Computed values

| Crystal | Symmetry | Method | Remark | Volume [Å³ per atom] | measured |
|---|---|---|---|---|---|
| perovskite SmScO₃ | - | rev-vdW-DF2 | - | 12.7 | volume = 12.70 Å³/atom (diffraction) |
| CrSb2 | Pnnm | AM05 | - | 21.8 | volume = 22.59 Å³/atom (diffraction) |
| Ni₃Sn₄ | C2/m | revPBE+D3 | D3 may have made this false | 17.4 | volume = 17.86 Å³/atom (diffraction) |
| U₃Si | I4/mcm | B3LYP | - | 21.6 | volume = 19.77 Å³/atom (diffraction) |
| Heusler Ru₂MnGa | - | optB86b-vdW | - | 13.2 | - |
| full-Heusler Ni₂NbGa | - | HSEsol | - | 12.7 | - |
| TbPO4 | I41/amd | RPBE | - | 12.8 | volume = 12.18 Å³/atom (diffraction) |
| LiNb3O8 | P21/c | r²SCAN+D3 | - | 11.3 | volume = 11.40 Å³/atom (diffraction) |
| Ba₂CoWO₆ | Fm3̄m | HSE06 hybrid DFT | - | 13.3 | volume = 13.33 Å³/atom (diffraction) |
| Tl2Cu2SnS4 | Ibam | optB88-vdW | - | 23.3 | volume = 22.58 Å³/atom (175 K, diffraction) |
| chalcopyrite CdGeAs₂ | - | DFT (PBE) | - | 26.3 | - |
| half-Heusler YPtSb | - | r²SCAN0 | - | 23.4 | volume = 23.05 Å³/atom (diffraction) |
| α-CdSO4 | Pmn21 | r²SCANh | - | 12.2 | volume = 12.12 Å³/atom (diffraction) |
| fluorite CdF₂ | - | optB86b-vdW | - | 13.2 | volume = 13.03 Å³/atom (diffraction) |
| pyrite-type MnS₂ | - | r²SCANh | - | 18.8 | volume = 18.76 Å³/atom (diffraction) |
| ilmenite FeTiO₃ | - | BEEF-vdW | - | 10.7 | volume = 10.53 Å³/atom (diffraction) |
| Li₂Mo₂O₅(SeO₃)₂ | Pmn2₁ | vdW-DF-cx | - | 13.1 | - |
| cubic Y₂O₃ | Ia3̄ | MS2 | - | 14.8 | volume = 14.89 Å³/atom (diffraction) |
| B2 PdAl | - | r²SCAN-L | - | 14.3 | - |
| CsLu₇S₁₁ | Cmce | optB88-vdW | - | 25.1 | volume = 25.13 Å³/atom (293 K, diffraction) |
| alpha-Na₂B₄O₇ | - | SCAN | - | 11.1 | volume = 11.34 Å³/atom (298 K, diffraction) |
| LiCu3TiS4 | P-43m | RPBE | - | 19.5 | - |
| Ni2Mo3O8 | P63mc | PBE+D3 | D3 may have made this false | 10.8 | - |
| orthorhombic Ca₂Ge | - | optB86b-vdW | - | 27.1 | Ca2Ge (P63mc): volume = 31.39 Å³/atom (diffraction) |